tetragonal Sr-Al compound SrAl$_4$ (I4/mmm) (same cell size and shape as SrMg$_4$) was studied in WC, where its theoretical band gap equals 0.00 eV.
Rb2AuCl (Cmcm) (-2.4% uniaxial strain along [010]) was studied in HSE, where its theoretical band gap equals 0.79 eV.
monoclinic CdCu$_2$GeSe$_3$Te (Cm) (-0.5% uniaxial strain parallel to [010]) was studied in HSE, where its theoretical band gap equals 0.81 eV.
triclinic sodium sulfide (NaS) (P$\bar{1}$) (same cell size and shape as NaSe) was studied in HSE, where its theoretical band gap equals 2.78 eV.
Within r²SCAN0, Rb2Na2SeTe (P4mm) is found to have a theoretical band gap of 3.72 eV.
Within LDA, trigonal tantalum niobium sulfide (TaNb$_5$S$_6$) (P$\bar{3}$1m) ((0001) biaxial strain, ε = +3%) is found to have a theoretical band gap of 0.00 eV.
Within r²SCAN+D3(BJ), monoclinic S$_2$Se$_4$V$_2$W (Cm) is found to have a theoretical band gap of 0.00 eV.
cubic O$_4$SiZr (F$\bar{4}$3m) was studied in v2-sregTM, where its theoretical band gap equals 4.87 eV. Experiment gives O4SiZr (I41/amd) a band gap of 7.1 eV (estimate from synchrotron-excited luminescence spectra).
trigonal hafnium titanium sulfide (HfTi$_2$S$_6$) (P$\bar{3}$1m) ((0001) biaxial strain, ε = -1%) was studied in B1WC, where its theoretical band gap equals 0.99 eV.
monoclinic Ag$_2$O$_7$Sb$_2$ (C2/m) was studied in HSE, where its theoretical band gap equals 0.00 eV.
rhombohedral Mg$_2$O$_6$SbY (R$\bar{3}$) was studied in EV93, where its theoretical band gap equals 4.34 eV.
Ti4V2C3 (P31m) was studied in optB88-vdW, where its theoretical band gap equals 0.00 eV.
monoclinic lanthanum vanadium oxide (LaVO$_4$) (P2/c) (same cell size and shape as LaTaO$_4$) was studied in HSE, where its theoretical band gap equals 3.49 eV. Experiment gives unstrained LaVO4 (monoclinic monazite, P21/c) a band gap of 3.4 eV (powder, 300 K, diffuse reflectance).
orthorhombic Ta-Nb-Cr-Mo compound TaNb$_2$Cr$_2$Mo (Cmmm) ((010) biaxial strain, ε = +2.4%) was studied in HSE12, where its theoretical band gap equals 0.00 eV.
trigonal Cd$_3$S$_2$Te$_4$Zn$_3$ (P3m1) ([1$\bar{1}$00]–[0001] shear strain: +3.38%) was studied in r²SCAN, where its theoretical band gap equals 0.48 eV.
Within LAK, tetragonal Pd-Pt-Sn compound Pd$_2$PtSn (P4/mmm) (biaxially strained by -4.5% in the (001) plane, cell otherwise fixed) is found to have a theoretical band gap of 0.00 eV.